Simulation summary

We ran r2SCAN on Nb5MoC3N3 (space group P3m1, #156) and found that its a-axis lattice constant is 3.003 angstrom, its c lattice constant is 16.52 angstrom, its volumetric mass density is 8.218 g/cm^3 and its average distance from each atom to its closest neighbor is 2.195 angstrom.
We ran HSE06 on In2AlP2As (space group Cm, #8) and found that its a-axis lattice constant is 21.37 angstrom, its length of lattice vector b is 4.120 angstrom, its c lattice constant is 7.135 angstrom, its volumetric mass density is 4.411 g/cm^3, its average distance from each atom to its closest neighbor is 2.465 angstrom and its angle between the a and c axes of the conventional cell is 109.4 °.
When ZrSi2C3 (space group Imm2, #44) (uniaxially strained by -1.5% along [010]) is calculated with HSE06, the a-axis lattice constant is 3.206 angstrom, the length of lattice vector b is 9.763 angstrom, the c lattice constant is 4.607 angstrom, the volumetric mass density is 4.224 g/cm^3, the average distance from each atom to its closest neighbor is 1.924 angstrom and the shortest C nearest-neighbour distance is 1.878 angstrom.
When SrRuP (space group P4/nmm, #129) is calculated with r2SCAN, the a-axis lattice constant is 4.019 angstrom, the c lattice constant is 9.086 angstrom, the volumetric mass density is 4.970 g/cm^3 and the average distance from each atom to its closest neighbor is 2.624 angstrom.
We ran HSE06 on Li5CuO4 (space group C2/m) (-1% biaxial strain in the (100) plane) and found that its a-axis lattice constant is 4.637 angstrom, its length of lattice vector b is 9.054 angstrom, its c lattice constant is 4.544 angstrom, its volumetric mass density is 2.922 g/cm^3, its average distance from each atom to its closest neighbor is 1.877 angstrom and its shortest O nearest-neighbour distance is 1.836 angstrom.
When SnSiO4 (space group P2/c, #13) is calculated with r2SCAN, the a-axis lattice constant is 4.466 angstrom, the length of lattice vector b is 5.371 angstrom, the c lattice constant is 4.820 angstrom, the volumetric mass density is 6.066 g/cm^3, the average distance from each atom to its closest neighbor is 1.814 angstrom and the angle between the a and c axes of the conventional cell is 93.45 °.
We ran r²SCAN+D3(BJ) on Sb4S3SeTe2 (space group R3m, #160) and found that its a-axis lattice constant is 4.044 angstrom, its c lattice constant is 57.75 angstrom, its volumetric mass density is 5.587 g/cm^3 and its average distance from each atom to its closest neighbor is 2.824 angstrom.
We ran PBEsol on PtHgS2 (space group P3m1) and found that its a-axis lattice constant is 3.520 angstrom, its volumetric mass density is 8.452 g/cm^3 and its average distance from each atom to its closest neighbor is 2.598 angstrom.
We ran r2SCAN on InGa2AsSb2 (space group I-4m2, #119) and found that its a-axis lattice constant is 4.322 angstrom, its c lattice constant is 18.47 angstrom, its volumetric mass density is 5.515 g/cm^3 and its average distance from each atom to its closest neighbor is 2.616 angstrom.
When CdZn4S2Te3 (space group R3m, #160) (-0.8% equibiaxial strain in (10-10)) is calculated with HSE06, the a-axis lattice constant is 4.228 angstrom, the c lattice constant is 51.09 angstrom, the volumetric mass density is 5.209 g/cm^3, the average distance from each atom to its closest neighbor is 2.483 angstrom, the shortest S nearest-neighbour distance is 2.329 angstrom and the distance from sulfur to the furthest atom in its first coordination sphere is 2.564 angstrom.
We ran r2SCAN on Mg2SiTe4 (space group I-42m) and found that its a-axis lattice constant is 6.636 angstrom, its c lattice constant is 11.04 angstrom, its volumetric mass density is 4.010 g/cm^3 and its average distance from each atom to its closest neighbor is 2.602 angstrom.
We ran r²SCAN+D3(BJ) on orpiment (As2S3) (space group P21/c) and found that its a-axis lattice constant is 4.289 angstrom, its length of lattice vector b is 9.625 angstrom, its c lattice constant is 12.18 angstrom, its volumetric mass density is 3.460 g/cm^3, its average distance from each atom to its closest neighbor is 2.266 angstrom and its angle between the a and c axes of the conventional cell is 110.1 °. Measurements on As2S3 (P21/c) find a = 4.22, b = 9.57, c = 11.46 Å (monoclinic layered orpiment, powder XRD, on the paper's own axes) and a density of 3.49 g/cm³ (auripigment (orpiment)).
When Sr2CoZnO2Se2 (space group P3m1) (-1.5% uniaxial strain along [11-20]) is calculated with HSE06 (remark: not the ground state), the a-axis lattice constant is 4.028 angstrom, the c lattice constant is 11.84 angstrom, the volumetric mass density is 4.937 g/cm^3, the average distance from each atom to its closest neighbor is 2.166 angstrom, the shortest Se nearest-neighbour distance is 2.482 angstrom and the distance from selenium to the furthest atom in its first coordination sphere is 2.516 angstrom.
We ran r²SCAN+D3(BJ) on 1T-PtSe2 (uniaxially strained by +1% along [11-20]) and found that its a-axis lattice constant is 3.733 angstrom, its c lattice constant is 5.178 angstrom, its volumetric mass density is 9.326 g/cm^3, its average distance from each atom to its closest neighbor is 2.512 angstrom, its shortest Pt nearest-neighbour distance is 2.512 angstrom and its distance from platinum to the furthest atom in its first coordination sphere is 2.519 angstrom. When unstrained PtSe2 (CdI2 type, P-3m1) is measured, a = 3.732, c = 5.072 Å. When unstrained PtSe2 (P-3m1) is measured, the density is 9.53 g/cm³.
We ran r2SCAN on Sc2RuAl (space group P4/mmm) (at 1.5 GPa) and found that its a-axis lattice constant is 3.288 angstrom, its c lattice constant is 6.528 angstrom, its volumetric mass density is 5.128 g/cm^3, its average distance from each atom to its closest neighbor is 2.802 angstrom and its ⟨dNN⟩ (Al site, 14-fold coordination) is 3.077 angstrom.
We ran r2SCAN on rock-salt TlBr (space group Fm-3m, #225) and found that its a-axis lattice constant is 6.684 angstrom, its volumetric mass density is 6.325 g/cm^3 and its average distance from each atom to its closest neighbor is 3.342 angstrom. When TlBr (Fm-3m) is measured, a = 6.56 Å (film). When TlBr (phase not stated) is measured, the density is 7.6623 g/cm³ (single crystal, 100 K).
When Mg3HgTe4 (space group P-43m, #215) is calculated with r2SCAN, the a-axis lattice constant is 6.488 angstrom, the volumetric mass density is 4.765 g/cm^3, the average distance from each atom to its closest neighbor is 2.802 angstrom, the shortest Mg nearest-neighbour distance is 2.794 angstrom and the distance from magnesium to the furthest atom in its first coordination sphere is 2.794 angstrom.
When Heusler TiRu2Sn is calculated with r2SCAN, the a-axis lattice constant is 6.252 angstrom, the volumetric mass density is 10.02 g/cm^3 and the average distance from each atom to its closest neighbor is 2.707 angstrom.
We ran r2SCAN on Ba3V2O8 (space group R-3m) (at 4 GPa) and found that its a-axis lattice constant is 5.683 angstrom, its c lattice constant is 21.16 angstrom, its volumetric mass density is 5.402 g/cm^3, its average distance from each atom to its closest neighbor is 1.916 angstrom, its shortest Ba nearest-neighbour distance is 2.584 angstrom and its distance from barium to the furthest atom in its first coordination sphere is 2.899 angstrom. As measured, Ba3V2O8 (R-3m) at ambient pressure has a = 5.78, c = 21.34 Å (single crystal, 298 K) and a density of 5.14 g/cm³.
When BiSeBr (space group P6_3mc, #186) is calculated with HSE06+D3, the a-axis lattice constant is 4.134 angstrom, the c lattice constant is 13.11 angstrom, the volumetric mass density is 6.297 g/cm^3, the average distance from each atom to its closest neighbor is 2.905 angstrom, the shortest Bi nearest-neighbour distance is 2.830 angstrom and the distance from bismuth to the furthest atom in its first coordination sphere is 3.055 angstrom. As measured, BiSeBr (Pnma) has a density of 6.94 g/cm³ (298 K, X-ray).
We ran r2SCAN on Hf2Ti2O (space group P4/mmm, #123) (uniaxially strained by +2% along [110]) and found that its a-axis lattice constant is 4.298 angstrom, its c lattice constant is 4.407 angstrom, its volumetric mass density is 9.564 g/cm^3, its average distance from each atom to its closest neighbor is 2.331 angstrom, its shortest Ti nearest-neighbour distance is 2.149 angstrom and its distance from titanium to the furthest atom in its first coordination sphere is 2.149 angstrom.
We ran r2SCAN on CdHg4Te5 (space group R3m, #160) and found that its a-axis lattice constant is 4.650 angstrom, its c lattice constant is 56.83 angstrom, its volumetric mass density is 7.269 g/cm^3 and its average distance from each atom to its closest neighbor is 2.844 angstrom.
When B2NP (space group P-4m2, #115) (+2.4% equibiaxial strain in (001)) is calculated with PBEsol, the a-axis lattice constant is 2.955 angstrom, the c lattice constant is 4.087 angstrom, the volumetric mass density is 3.098 g/cm^3, the average distance from each atom to its closest neighbor is 1.753 angstrom, the shortest N nearest-neighbour distance is 1.703 angstrom and the distance from nitrogen to the furthest atom in its first coordination sphere is 1.703 angstrom.
When Ti4Bi2Sb5As (space group Amm2, #38) is calculated with r2SCAN, the a-axis lattice constant is 5.841 angstrom, the length of lattice vector b is 9.478 angstrom, the c lattice constant is 9.424 angstrom, the volumetric mass density is 8.231 g/cm^3, the average distance from each atom to its closest neighbor is 2.871 angstrom and the shortest Bi nearest-neighbour distance is 2.830 angstrom.
When SnSi4C (space group Imm2, #44) is calculated with r2SCAN, the a-axis lattice constant is 3.668 angstrom, the length of lattice vector b is 3.780 angstrom, the c lattice constant is 16.05 angstrom, the volumetric mass density is 3.629 g/cm^3 and the average distance from each atom to its closest neighbor is 2.221 angstrom.
When GaAl4N2P3 (space group I-4m2, #119) (-1.2% equibiaxial strain in (001)) is calculated with r2SCAN, the a-axis lattice constant is 3.534 angstrom, the c lattice constant is 24.91 angstrom, the volumetric mass density is 3.186 g/cm^3, the average distance from each atom to its closest neighbor is 2.112 angstrom, the shortest Ga nearest-neighbour distance is 2.282 angstrom and the distance from gallium to the furthest atom in its first coordination sphere is 2.282 angstrom.
When AuAgIn3Sn (space group Pmm2, #25) (at 4.5 GPa) is calculated with r2SCAN, the a-axis lattice constant is 4.587 angstrom, the length of lattice vector b is 4.594 angstrom, the c lattice constant is 6.495 angstrom, the volumetric mass density is 9.318 g/cm^3, the average distance from each atom to its closest neighbor is 2.808 angstrom and the shortest Ag nearest-neighbour distance is 2.803 angstrom.
When Ba2PdAuP2 (space group P-6m2, #187) (at 2 GPa) is calculated with PBEsol, the a-axis lattice constant is 4.225 angstrom, the c lattice constant is 9.138 angstrom, the volumetric mass density is 7.524 g/cm^3, the average distance from each atom to its closest neighbor is 2.722 angstrom, the shortest Ba nearest-neighbour distance is 3.287 angstrom and the distance from barium to the furthest atom in its first coordination sphere is 3.398 angstrom.
We ran r2SCAN on ZrTa2Rh9 (space group P-3m1, #164) and found that its a-axis lattice constant is 5.494 angstrom, its c lattice constant is 6.729 angstrom, its volumetric mass density is 13.02 g/cm^3, its average distance from each atom to its closest neighbor is 2.720 angstrom, its shortest Ta nearest-neighbour distance is 2.725 angstrom and its distance from tantalum to the furthest atom in its first coordination sphere is 2.747 angstrom.
When YSc3In2N6 (space group P3m1, #156) is calculated with HSE06, the a-axis lattice constant is 3.266 angstrom, the c lattice constant is 15.87 angstrom, the volumetric mass density is 6.087 g/cm^3, the average distance from each atom to its closest neighbor is 2.289 angstrom, the shortest Y nearest-neighbour distance is 2.350 angstrom and the distance from yttrium to the furthest atom in its first coordination sphere is 2.370 angstrom.
When SbTe2 (space group C2/m, #12) is calculated with r²SCAN+D3(BJ), the a-axis lattice constant is 18.01 angstrom, the length of lattice vector b is 4.331 angstrom, the c lattice constant is 13.19 angstrom, the volumetric mass density is 6.128 g/cm^3, the average distance from each atom to its closest neighbor is 2.800 angstrom and the angle between the a and c axes of the conventional cell is 127.4 °.
We ran r2SCAN on AuAgTe4 (space group P2/c, #13) and found that its a-axis lattice constant is 9.005 angstrom, its length of lattice vector b is 4.605 angstrom, its c lattice constant is 10.24 angstrom, its volumetric mass density is 7.681 g/cm^3, its average distance from each atom to its closest neighbor is 2.710 angstrom and its angle between the a and c axes of the conventional cell is 123.9 °. In experiments on AuAgTe4 (P2/c), b = 4.478 Å (X-ray structure refinement, on the paper's own axes) and the density is 8 g/cm³ (sylvanite).